Formula; Symmetry; System; Method; Remark; Result; experiment
H₂CdO₂; P3̄m1; at a (0001) biaxial strain of +1%, indices referred to the ordered structure's axes; SCAN; -; "calculated largest energy gap near the Fermi level 2.038 eV; calculated ε(lowest unoccupied) − ε(highest occupied) 2.038 eV"; H2CdO2 (P-3m1): band gap 4.45 eV (nanostructure, 40 nm, optical absorption)
HfTiCN; P4/mmm; V_{Ti} (q = 0) defect, (001) biaxial strain ε = -1% (indexed on the ordered crystal's axes), 32 atoms per cell; PBEsol; -; density of states within about 0.4 eV of the Fermi energy 0.244 states/eV per atom; -
cubic GeTe; Fm-3m; -; PBEsol; -; volume per atom 25.6 Å³/atom; volume 27.16 Å³/atom (diffraction)
HfZrGe2O8; I-4; Al substituting for Ge (site 2 of 2), 1 in 4; r2SCAN; -; "net spin magnetisation per cell 1 μB; maximum atom-resolved spin moment 0.117 μB"; -
InScN₂(112̄0) surface; R3̄m; 4.9 Å thin film; PBEsol; -; E_vac − E_F 4.06 eV; -
ZnNiLa; P31m; -; AM05; -; density of states within about 0.4 eV of the Fermi energy 0.683 states/eV per atom; -
MgGeN2; P3m1; -; PBE; -; volume per atom 12.6 Å³/atom; -
Nb₂SrBaO₆; P4/mmm; Hᵢ (q = 0) defect, 30-atom cell, μ_i = μ_i(pure element); PBEsol; doubtful: it includes the strain energy of another functional's geometry; defect formation energy 1.31 eV; -
GeSiO₄(100) surface; C2; 4.2 Å thin film; LAK; doubtful: it includes the strain energy of another functional's geometry; surface formation energy 0.62 J/m2; -
A15 IrTi₃; Pm3̄n; Ti_{Ir} (q = 0) defect, supercell of 32 atoms, under titanium-rich conditions; PBE; -; defect formation energy 0.68 eV; -
Ag2Se; P212121; (001) surface, 3.8 Å film; PBEsol; doubtful: it includes the strain energy of another functional's geometry; surface formation energy 0.47 J/m2; -
Ni₂FeMn; P4/mmm; -; PBE; -; "density of states within about 0.2 eV of the Fermi energy 0.761 states/eV per atom; mean Fermi velocity ⟨v_F⟩ 3.643 10⁵ m/s; electron spin polarization in an energy window around E_F -43.21 %; arithmetic mean of the Voigt and Reuss shear moduli 70.64 GPa; Hill-averaged Young's modulus 183.7 GPa; stiffness matrix element C11 254.5 GPa"; -